First-principles data

Ba2Zn3 [R-3m] / DFT (PBEsol) / volume per atom: 31 Å³ per atom
orthorhombic Ag1 Al1 Te2 [Amm2] / MACE-MPA-0 (machine-learned potential) / volume per atom: 32 Å³ per atom; vs experiment: Ag1 Al1 Te2 (I-42d): volume = 29.31 Å³/atom (diffraction)